Calculated properties

TiHf in Pmm2 / PET-OMAD-S (machine-learned potential) / E_form 0.01 eV per atom
TiCu in P-6m2 / revPBE / E_form 0.11 eV per atom [measured: TiCu (P4/nmm): formation enthalpy -22.25 kJ/mol, or -0.1153 eV/atom (calorimetry)]
Mo3Mn3IrAu in Pm / DFT-PBEsol (remark: doubtful: it includes the strain energy of another functional's geometry) / E_form 0.05 eV per atom
InGa in Pm-3m / revPBE / E_form 0.03 eV per atom